Task: estimate the DFT-LDA result for Fe$_2$IrNi$_2$ [R-3m] (remark: not the ground state).
Answer: density of electronic states g(E) within roughly 0.2 eV on either side of the Fermi level 1.161 states/eV per atom, near-E$_F$ spin polarization -15.50 % and largest single-site spin moment (m$_{max}$) 2.243 μB

Q: What does PET-OMAD-S (machine-learned potential) give for TaHf7Si8 [Pmmm] (remark: without LO-TO splitting)?
A: The highest Γ-point phonon frequency is 348 cm^-1.

Task: estimate the DFT (PBEsol) result for Co4Cu [Cm] (-3% uniaxial strain along [100], other dimensions held).
Answer: density of electronic states g(E) within roughly 0.2 eV on either side of the Fermi level 0.947 states/eV per atom, near-E$_F$ spin polarization -63.80 %, largest single-site spin moment (m$_{max}$) 1.522 μB and σ (uniaxial, tension positive) -12.07 GPa

Task: estimate the DFT (PBE) result for CuPt-ordered GaAs$_{0.5}$Sb$_{0.5}$.
Answer: ΔE$_f$ -0.23 eV atom⁻¹

Task: estimate the DFT (r2SCAN) result for HfN$_2$OSi [P2$_1$].
Answer: polycrystalline transverse sound velocity 2.887 km s⁻¹ and Debye temperature from elastic constants 384.2 K

Task: estimate the mBJ result for CoF$_2$ [P4$_2$/mnm] (fixed MnF$_2$ cell).
Answer: largest single-site spin moment (m$_{max}$) 2.864 μB
In the lab, unstrained CoF2 (P42/mnm) shows an ordered moment of 2.57 μB (for Co, at a low temperature).

Task: estimate the DFT-LDA result for a sheet of NiSnO2Cl2 (-0.75% uniaxial strain along a shortest lattice vector).
Answer: lattice parameter a 3.309 angstrom, length of lattice vector b 3.970 angstrom, mean nearest-neighbour distance 2.147 angstrom, vertical distance between the top and bottom atoms 5.166 angstrom, shortest O–neighbor distance in the first coordination shell 2.013 angstrom and longest O bond length in the first coordination shell 2.198 angstrom

Task: estimate the DFT (PBE) result for Al$_4$NiY [Cmcm].
Answer: volume per atom 17.3 Å³ per atom

Task: estimate the MACE-MPA-0 (machine-learned potential) result for ordered InAl₀.₅Ga₀.₅O₃ [R3].
Answer: ΔE$_f$ -2.11 eV atom⁻¹

Q: What does LAK give for In2GaAlS6 [P-6m2] (at 2 GPa) (remark: doubtful)?
A: The harmonic mean of the directional hole effective masses is 1.158 mₑ.

Q: What does DFT (r2SCAN) give for Ag$_5$Ir$_5$NaY [Cmm2]?
A: The theoretical band gap is 0.00 eV.

Q: What does DFT (PBEsol) give for NiPdSn$_8$ [C222]?
A: The ΔE$_f$ is -0.23 eV atom⁻¹.